NaI in Fm-3m, at 1 GPa
functional: GLLB-SC
computed E_g: 6.79 eV
lab value: NaI (Fm-3m) at ambient pressure: band gap 5.8 eV

AlBN2 in R3m
functional: HSE06
computed E_g: 4.49 eV

Hf3PbSr2O9 in P4/mmm, pressurized to 4 GPa
functional: HSE06
computed E_g: 4.37 eV

AlGa2P3 in I-4m2, (001) in-plane biaxial strain of -2.4%
functional: HSE06@PBE
computed E_g: 2.10 eV

fcc caesium
functional: PBEsol
computed E_g: 0.00 eV
lab value: Cs (phase not stated): band gap 0 eV (metallic, no gap)

ScVF6 in P-31m
functional: HSE06
computed E_g: 0.00 eV

GaB5N6 in P-62m
functional: GFN1-xTB (tight binding)
remark: doubtful: it relaxed to a cell whose proportions differ from the given one's by over 8%
computed E_g: 2.59 eV

lithium indate in R-3m, uniaxially strained by +1.5% along [0001]
functional: PBE+D3(BJ)
computed E_g: 2.21 eV
lab value: unstrained LiInO2 (tetragonal, I41/amd): band gap 4.0 eV (powder, UV-vis diffuse reflectance)

LuBaNa3Se4 in P-43m, +1.5% [001] uniaxial strain, lateral dimensions fixed
functional: HSE06@PBE
computed E_g: 3.18 eV

dilead silicate in I4/mmm
functional: HSE06@PBE
computed E_g: 2.47 eV

SnIn3Ag3Sb in Pm, (010) in-plane biaxial strain of -2.4%
functional: r²SCAN
computed E_g: 0.00 eV

HfZrTa2O8 in Pm, -3% uniaxial strain along [100]
functional: r²SCAN
computed E_g: 0.00 eV

In3Ga5Se6S2 in P3m1, -1% biaxial strain in the (0001) plane
functional: HSE06@PBE
computed E_g: 1.71 eV

Sb2PAs in P2_13
functional: HSEsol
computed E_g: 0.00 eV

Al6Se7 in P2_1/m, fixed In6Se7 cell
functional: r²SCAN
computed E_g: 0.63 eV

CdZnS2 in P3m1
functional: HSE06@PBE
computed E_g: 2.43 eV

CsAg3O2 in P-3m1, +1.6% biaxial strain in the (0001) plane, other dimensions held
functional: PBEsol
computed E_g: 1.41 eV

GaP in R-3m, at 4 GPa
functional: GW (G0W0@PBE)
computed E_g: 1.21 eV
lab value: GaP (zinc-blende, F-43m) at ambient pressure: band gap 2.3 eV (indirect)

Pa3Sb4 in I-43d, uniaxially strained by +1% along [110]
functional: MS2
computed E_g: 0.00 eV

cubic Laves phase Rh2Sr
functional: LDA
computed E_g: 0.00 eV
lab value: band gap 0 eV (a metal, no gap)

YAl3O6 in R3, on the lattice of ScAl3O6
functional: LDA
computed E_g: 5.44 eV

La3YO6 in P3m1, -2% uniaxial strain along [1-100]
functional: PBE
computed E_g: 3.89 eV

titanium(IV) oxide in P3_221
functional: PBE0
computed E_g: 5.81 eV
lab value: TiO2 (anatase, I41/amd): band gap 3.2 eV (bulk)

ZrLi8O6 in R-3
functional: r²SCAN
computed E_g: 5.58 eV

Sn4Ni3Co in P2/m
functional: LDA
computed E_g: 0.00 eV

BiInS2 in P-6m2, pressurized to 1.5 GPa
functional: PBE
computed E_g: 0.00 eV

halite (common salt)
functional: r²SCAN
computed E_g: 6.06 eV
lab value: band gap 8.5 eV (NaCl structure, approximate value)

Au2ReCl6 in R-3
functional: HSE06@PBE
remark: not the ground state
computed E_g: 1.81 eV

Ti2N2ClBr, 2D sheet
functional: HSE06
computed E_g: 1.79 eV

BiAlSr2O6 in Fm-3m
functional: PBEsol
remark: doubtful: so small a gap may close between the k-points
computed E_g: 0.03 eV

omega-phase titanium, pressurized to 3 GPa
functional: PW91
computed E_g: 0.00 eV
lab value: Ti (hexagonal) at ambient pressure: band gap 0 eV (a metal, no gap)

Ga3PAsSb in Cm, fixed In3PAsSb cell
functional: PBE
computed E_g: 0.00 eV